When ScZn₂SbO₆ in R3 is calculated with DFT (PBEsol), the calculated energy band gap is 2.59 eV.

When MgZn2O3 in P3m1 is calculated with HSE06@PBE, the calculated energy band gap is 3.05 eV. Experiment gives MgZn2O3 (alloy, P63mc) a band gap of 3.99 eV (film, optical transmission).

When chalcopyrite CdSnAs₂ is calculated with rSCAN, the calculated energy band gap is 0.00 eV. Experiment gives it a band gap of 0.26 eV (chalcopyrite, 0 K).

We ran mBJ on InAlP₂ in P4̄m2 (+1.5% biaxial strain in the (110) plane) and found that its calculated energy band gap is 2.20 eV. When Al0.5In0.5P (alloy, F-43m) is measured, the smallest direct gap is 2.69 eV (film, 5 K).